Simulation summary

| compound | space group | method | volume per atom [Å³/atom] | expt. |
|---|---|---|---|---|
| La4BiSb | I4mm | GGA-PBE | 33.7 | - |
| ordered Na0.5Li1.5S3 | Cm, no. 8 | GGA-PBEsol | 19.0 | - |
| ordered W0.5Mo0.5InAs | C2/m, no. 12 | PET-OMat-S (machine-learned potential) | 18.3 | - |
| SnPbSi2Ge4 | Fmm2, no. 42 | PET-OMAD-S (machine-learned potential) | 25.4 | - |
| ordered NbS0.75SeTe0.25 | Cm, no. 8 | rev-vdW-DF2 | 21.8 | - |
| BiSbSe2Te | R3m, no. 160 | PET-OMAD-S+D3(BJ) (machine-learned potential) | 27.2 | - |
| ilmenite NaSbO3 | R-3 | CHGNet 0.3.0 (machine-learned potential) | 13.6 | volume 12.92 Å³/atom (diffraction) |
| ordered GaTe0.5Se0.5 | R3m, no. 160 | PBE+D3(BJ) | 27.2 | - |